Computed values

Formula, Symmetry, Case, observed, Functional, Remark, Result
tetragonal Cs3ZnH5, I4/mcm, "Au substitutional on Zn, substitution level 1/4", -, r2SCAN, -, unit-cell edge length a 8.249 Å; c-axis length 12.39 Å; average bond length at the dopant site (4 nearest neighbors) 1.721 Å; volume change per atom 1.534 %
monoclinic LaP5, P2_1/m, -, "a = 4.885, b = 9.673, c = 5.577 Å (diffraction, on the paper's own axes)", PBEsol, doubtful: this method may have relaxed the cell to another structure than the given one, "unit-cell edge length a 4.638 Å; length of lattice vector b 9.617 Å; c-axis length 5.640 Å; ∠(a, c) of the conventional cell 109.1 degrees"
WMoIrAg, Pmm2, -, -, r2SCAN, -, unit-cell edge length a 2.756 Å; length of lattice vector b 4.499 Å; c-axis length 10.01 Å; density 15.51 g/cc; mean distance to the closest neighbouring atom 2.715 Å; shortest nearest-neighbor distance 2.693 Å
monoclinic LaIn2BiTe4, P2/m, "Sn substitutional on Bi, substitution level 1/4", -, r2SCAN, -, unit-cell edge length a 7.983 Å; length of lattice vector b 4.560 Å; c-axis length 8.193 Å; average bond length at the dopant site (6 nearest neighbors) 3.228 Å; volume change per atom -1.778 %
tetragonal MgLa2Co2, P4/mbm, "Al substitutional on Co, substitution level 1/12", -, r2SCAN, doubtful, unit-cell edge length a 7.829 Å; c-axis length 3.968 Å; mean nearest-neighbor distance dNN of the dopant site 2.384 Å; volume change per atom 9.076 %
Y3Sc2InN6, P-3m1, -, -, r2SCAN, -, unit-cell edge length a 3.353 Å; c-axis length 16.28 Å
triclinic Hg2Zn5Se2Te5, P1, "Bi substitutional on Hg (next to 4 Te), substitution level 1/4", -, r2SCAN, -, unit-cell edge length a 4.293 Å; length of lattice vector b 7.496 Å; c-axis length 13.17 Å; average bond length at the dopant site (4 nearest neighbors) 3.094 Å; volume change per atom 1.228 %
B2 NiAl, Pm-3m, "W substitutional on Ni, substitution level 1/16", -, r2SCAN, -, unit-cell edge length a 2.886 Å; average bond length at the dopant site (8 nearest neighbors) 2.570 Å; volume change per atom 2.389 %
rhombohedral La3RuIn, R3c, "Pb substitutional on In, substitution level 1/6", -, r2SCAN, -, unit-cell edge length a 8.205 Å; c-axis length 15.72 Å; mean nearest-neighbor distance dNN of the dopant site 3.188 Å; volume change per atom 0.238 %
MoRu4Al3, P4/mmm, -, -, r2SCAN, -, unit-cell edge length a 4.254 Å; c-axis length 6.032 Å
tetragonal Zn3Ga2Ge3N8, P-4, "As substitutional on N (next to 1 Ga, 2 Ge and 1 Zn), substitution level 1/16", -, r2SCAN, -, unit-cell edge length a 4.613 Å; c-axis length 8.968 Å; average bond length at the dopant site (4 nearest neighbors) 2.267 Å; volume change per atom 4.879 %
orthorhombic MgRuNiGa, Pmmm, -, -, r2SCAN, -, unit-cell edge length a 3.161 Å; length of lattice vector b 4.053 Å; c-axis length 4.160 Å